DFT results

* SSe₅SiSn₂ in P3m1: LAK (remark: doubtful: it includes the strain energy of another functional's geometry) formation energy per atom -0.25 eV/atom
* ordered Zr₀.₇₅Ti₀.₂₅S₂ in Cmmm: HSE06 formation energy per atom -1.51 eV/atom
* GaIrRhSc₃ in I4/mmm: PET-MAD-S 1.6 (machine-learned potential) min. optical phonon freq. at Γ (imag. as negative) 78.94 cm⁻¹
* Ti2Ni in I4/mcm: LDA (VWN) mean density of states in a window of roughly ±0.2 eV centred on EF 1.549 states/eV per atom
* Cl₆SnZn in R3̄, -1.5% biaxial strain in the (0001) plane: PBEsol strain energy Es 1.912 meV atom⁻¹, mean in-plane stress σ∥ (positive = tensile) -0.770 GPa
* CoFe₆Ni₅ in P2/m, at 9 GPa: MS1 mean density of states in a window of roughly ±0.4 eV centred on EF 0.677 states/eV per atom, spin polarisation of the electronic states near the Fermi level -39.18 %, maximum local spin moment 2.704 μ_B
* SSe₄TeZn₆ in C222: PBEsol hole eff. mass (directional harmonic avg.) 0.251 m₀
* ordered LiCNSe₀.₅S₀.₅ in P1, P1 order with 67% unlike pairs: SevenNet-0 (machine-learned potential) VRH shear modulus G 3.51 GPa, polycrystalline Young's modulus (Hill) 9.55 GPa, maximum zone-centre phonon frequency ω_max of the modelled cell 2161 cm⁻¹, energy relative to the Pm ordering -0.418 meV atom⁻¹, ν_VRH 0.359, longitudinal sound speed in the polycrystalline material 3.143 km s⁻¹
* BeHgMgSe₃ in Cm: PBEsol calculated smallest direct gap 1.165 eV
* KPZn in P6̄m2, on the lattice of RbZnP: PBEsol bulk modulus B 32 GPa
* MnCo3 in R-3m: optB86b-vdW calculated E_gap 0.00 eV
* CdMgPdZr in F4̄3m: PBEsol V/N 18.4 Å³/atom
* Cu₂GaTi in Fm3̄m: PBEsol mean density of states in a window of roughly ±0.2 eV centred on EF 0.404 states/eV per atom, Fermi-surface average of vF 5.148 10⁵ m/s, VRH shear modulus G 51.31 GPa, polycrystalline Young's modulus (Hill) 138.7 GPa, stiffness matrix element C11 178.5 GPa, stiffness matrix element C12 143.6 GPa
* RuFeP4 in P2/m, +1% biaxial strain in the (001) plane: HSE06 calculated smallest direct gap 1.625 eV, hole eff. mass (directional harmonic avg.) 0.358 m₀, strain energy Es 4.003 meV atom⁻¹, mean in-plane stress σ∥ (positive = tensile) 4.934 GPa
* FLiSeSr in P4/nmm: LDA formation energy per atom -2.74 eV/atom
* Ba₄ISbTe₂ in I4/mmm: PET-MAD-S 1.6+D3(BJ) (machine-learned potential) bulk modulus B 28 GPa
* FeRuCo16 in C2/m: PBEsol total magnetic moment per atom 1.58 Bohr magnetons per atom
* KPrS2 in R-3m, +1.6% biaxial strain in the (0001) plane: r2SCAN total magnetic moment per atom 0.50 Bohr magnetons per atom
* CO₂ phase III: GAM (remark: doubtful: it includes the strain energy of another functional's geometry) formation energy per atom -1.31 eV/atom
* Bi2Se3 in P31c, +2% biaxial strain in the (10-10) plane: PET-MAD-S 1.6 (machine-learned potential) V/N 31.8 Å³/atom [measured: unstrained Bi2Se3 (R-3m): volume = 28.38 Å³/atom (diffraction)]
* ordered Zr₀.₅Ti₀.₅FeIrGa in P4̄m2: r2SCAN V/N 14.0 Å³/atom
* In2W3O12 in Pbcn, +3% biaxial strain in the (001) plane, other dimensions held: HSE06 calculated smallest direct gap 5.840 eV, strain energy Es 12.94 meV atom⁻¹, mean in-plane stress σ∥ (positive = tensile) 3.785 GPa
* Cu4SnO5 in I4/m: MACE-MPA-0 (machine-learned potential) VRH shear modulus G 27.16 GPa, polycrystalline Young's modulus (Hill) 75.20 GPa, ν_VRH 0.385, longitudinal sound speed in the polycrystalline material 4.638 km s⁻¹, transverse elastic wave velocity in the polycrystal 2.010 km s⁻¹, θD from the mean sound velocity 302.2 K
* Ag₂O₄PbSn in P6̄m2: r2SCAN density 7.506 g/cm3, mean distance to the closest neighbouring atom 2.170 angstrom, unit-cell parameter a 3.942 angstrom, unit cell dimension c 9.955 angstrom, average distance from the Ag site to its 5 nearest neighbors 2.422 angstrom
* C₁₀H₆N₂O₄ in P1̄, at 3 GPa: DD-RSH-CAM calculated E_gap 3.62 eV
* Co₃Ga₆Ni₂Rh in I4/mmm: LDA (remark: doubtful: it includes the strain energy of another functional's geometry) formation energy per atom -0.42 eV/atom
* Sc2MnCuSn4 in Amm2, on the lattice of Sc2MnCuGa4: PBEsol mean distance to the closest neighbouring atom 2.499 angstrom, average distance from the Sn site to its 12 nearest neighbors 2.842 angstrom
* MgTiZn in P4/nmm: HSE06 calculated E_gap 0.00 eV
* As₆MoNb₂ in C222: r2SCAN V/N 17.3 Å³/atom
* BaPd₂ in P6/mmm: r2SCAN stiffness matrix element C33 74.82 GPa, stiffness matrix element C44 17.92 GPa, ν_VRH 0.337, longitudinal sound speed in the polycrystalline material 3.485 km s⁻¹, transverse elastic wave velocity in the polycrystal 1.726 km s⁻¹, θD from the mean sound velocity 194.8 K
* CaSnC2O6 in R-3: SevenNet-l3i5 (machine-learned potential) bulk modulus B 62 GPa
* As₃BIn₃N in R3m: HSE06 mean density of states in a window of roughly ±0.2 eV centred on EF 0.102 states/eV per atom